Computed values

YNbO4 [P-4m2] / PBE / mean atomic volume 11.7 Å³/atom [observed: YNbO4 (C2/c): volume 12.22 Å³/atom (diffraction)]
rock-salt ZrN [Fm-3m], at 10 GPa / SCAN / mean atomic volume 11.6 Å³/atom [observed: ZrN (Fm-3m) at ambient pressure: volume 11.99 Å³/atom (diffraction)]
SnSi4 [R3m], -0.75% biaxial strain in the (0001) plane / r2SCAN / mean atomic volume 22.6 Å³/atom
β-ZrNCl, -4.5% (0001) biaxial strain / rev-vdW-DF2 / mean atomic volume 16.4 Å³/atom [observed: unstrained ZrNCl (R-3m): volume 17.29 Å³/atom (diffraction)]
TaNbW2 [F-43m], at 12 GPa / r2SCAN / mean atomic volume 16.1 Å³/atom
monoclinic ordered In0.5Ga0.25Al0.25N [No. 8] / PBEsol / mean atomic volume 13.0 Å³/atom
monoclinic MnBiS2Cl [No. 12], +2% (001) biaxial strain / SevenNet-0 (machine-learned potential) / mean atomic volume 23.4 Å³/atom [observed: unstrained MnBiS2Cl (Pnma): volume 22.68 Å³/atom (diffraction)]
trigonal BaSr2O3 [No. 164] / SevenNet-l3i5 (machine-learned potential) / mean atomic volume 19.0 Å³/atom